| Crystal | Symmetry | Case | Functional | Remark | Average volume per atom [Å³/atom] | observed |
|---|---|---|---|---|---|---|
| tetragonal YbPd2Pt | P4/mmm | - | SCAN | - | 16 | - |
| cubic Mn | Im-3m | - | MACE-MPA-0 (machine-learned potential) | - | 11 | Mn (I-43m): volume 12.20 Å³/atom (diffraction) |
| trigonal InGaNAs | P3m1 | - | PET-MAD-S 1.6 (machine-learned potential) | - | 19 | - |
| monoclinic CuAgC4N6 | C2/m | 1:1 superlattice | SevenNet-0+D3(BJ) (machine-learned potential) | doubtful: it relaxed to a cell whose proportions differ from the given one's by over 8% | 14 | - |
| orthorhombic TaRuCoPt | Pmmm | - | DFT-PBEsol | - | 14 | - |
| tetragonal TiTaV2Ge2 | P4mm | - | DFT-r2SCAN | - | 15 | - |
| orthorhombic AgCuAuInBi2 | Pmm2 | 1:1 superlattice | DFT-PBEsol | - | 23 | - |
| PdPtB | Pmn21 | 1 + 1 superlattice | MACE-MPA-0 (machine-learned potential) | doubtful: it relaxed to a cell whose proportions differ from the given one's by over 8% | 13 | - |
| L12 Ni3Mn | Pm-3m | - | PET-OMat-S (machine-learned potential) | - | 11 | volume 11.60 Å³/atom (diffraction) |
| orthorhombic Pb4Cd2Se3S3 | Pmmm | 1:1 superlattice | DFT-HSE06 | - | 26 | - |
| hexagonal Ru3Ir | P6_3/mmc | - | PET-OMAD-S (machine-learned potential) | - | 13 | - |
| monoclinic Pd4Al3Ga3 | P2/m | 1:1 superlattice | DFT-r2SCAN | - | 16 | - |
| CoIr2Si2 | P-3m1 | - | AM05 | - | 13 | - |
| Y4PdPtAl2 | Pmm2 | 1 + 1 superlattice | DFT-PBEsol | - | 23 | - |
| monoclinic Hf2CuPd | P2_1/m | 2:2 superlattice | DFT-r2SCAN | - | 17 | - |
| Ag2BiSb | Pmma | 1 + 1 superlattice | DFT-PBEsol | - | 23 | - |